1. monoclinic hafnium(IV) oxide (P2_1/c), uniaxial [001] strain of +1%: HSE calculated E_g^dir 5.753 eV [observed: unstrained HfO2 (monoclinic, P21/c): smallest direct gap = 5.61 eV (powder, 300 K, diffuse reflectance)]
2. K3AlP2 (Ibam), +2.4% biaxial strain parallel to (001), zero out-of-plane strain: GGA-PBEsol calculated E_g^dir 0.741 eV
3. Cu2GaScS4 (I-42m), on the lattice of Cu2GaAlS4: HSE calculated E_g^dir 2.512 eV
4. ScNaTe2 (P-42_1m): GW (G0W0 from r2SCAN) calculated E_g^dir 1.755 eV
5. ordered Mg0.25Cd0.75Te (I-42m): HSE calculated E_g^dir 1.939 eV
6. rocksalt barium monotelluride: LAK calculated E_g^dir 2.458 eV
7. In3Al2P2As3 (R3m), lattice parameters set to In3Ga2P2As3 values: HSE calculated E_g^dir 1.373 eV
8. ordered In0.625Al0.375P (Cm), lattice parameters set to In5Al3As8 values: r²SCAN calculated E_g^dir 1.184 eV
9. CsAg2YCl6 (R-3): r2SCANh+SOC calculated E_g^dir 4.587 eV
10. lunar caustic (R-3c): HSE calculated E_g^dir 3.877 eV
11. Ba2SrNSb (P4/mmm): r2SCAN+SOC (remark: doubtful: the gap is so narrow that the bands may be crossed or inverted) calculated E_g^dir 0.021 eV
12. trigonal elemental selenium, (10-10) biaxial strain, ε = -2%: Hartree-Fock calculated E_g^dir 8.118 eV [observed: unstrained Se (P3221): smallest direct gap = 1.95 eV (at an unstated temperature)]
13. HgZn3SeTe3 (R3m): r2SCAN+D3(BJ)-ATM calculated E_g^dir 0.296 eV
14. Be4SO3 (Amm2), (001) biaxial strain, ε = -2%: HSE calculated E_g^dir 4.043 eV
15. HfZr2PbO8 (I-42m), at 10 GPa: HSE calculated E_g^dir 3.821 eV
16. triclinic double perovskite strontium magnesium molybdenum oxide: HSE calculated E_g^dir 3.646 eV [observed: optical gap = 2.7 eV (at room temperature, from the onset of optical absorption)]
17. BaCaBi2O4I2 (Amm2), +3% biaxial strain parallel to (001), zero out-of-plane strain: HSE calculated E_g^dir 3.961 eV
18. ordered SrS0.5Se0.5 (R3m): r²SCAN calculated E_g^dir 3.189 eV
19. YScAl2N4 (C2/m), (001) biaxial strain, ε = +3%: LDA (VWN) calculated E_g^dir 1.392 eV
20. LaBiGa2O6 (Imm2), lattice parameters set to LaBiAl2O6 values: HSE calculated E_g^dir 4.419 eV
21. InGaAl3N5 (R3m): HSE calculated E_g^dir 2.258 eV
22. yttrium oxide bromide (P4/nmm): GW (G0W0 from r2SCAN) calculated E_g^dir 6.688 eV
23. MgCdSSe (Pmm2): DD-RSH-CAM calculated E_g^dir 3.123 eV
24. MoSSe (Cm): HISS+SOC calculated E_g^dir 1.867 eV
25. AuPbAs (R3m): GW (G0W0 from r2SCAN) calculated E_g^dir 0.804 eV
26. CaAgSeCl (R-3m): LDA (VWN) calculated E_g^dir 1.398 eV
27. PbHgSe2 (R3m): HSE calculated E_g^dir 1.217 eV
28. CaAl4As4Se (R3m): HSE calculated E_g^dir 1.903 eV
29. Pb4ZnS4Te (Imm2): GAM calculated E_g^dir 0.673 eV
30. IrSb3 (Im-3), -2.4% biaxial strain in the (111) plane: r²SCAN calculated E_g^dir 0.399 eV
31. CuAu-ordered Ga0.5Al0.5N: HSE calculated E_g^dir 4.174 eV
32. magnesium germanium nitride (R3m), +1% strain along [0001], no Poisson relaxation: HSE calculated E_g^dir 1.480 eV, E(ε) − E(0) 1.108 meV/atom, uniaxial stress (tension positive) 3.135 GPa [observed: MgGeN2 (Pna21): band gap = 4.28 eV (film, optical transmittance)]